## Ti2VNi3 in R-3m
hybrid DFT (HSE06) results
density of states within about 0.2 eV of the Fermi energy: 0.817 states/eV per atom

## AlRhU in #189
LDA+SOC results
net magnetization: 0.39 μ_B/atom
observed: net moment = 0.35 μB/atom (at 2 K, by magnetometry, on a single crystal)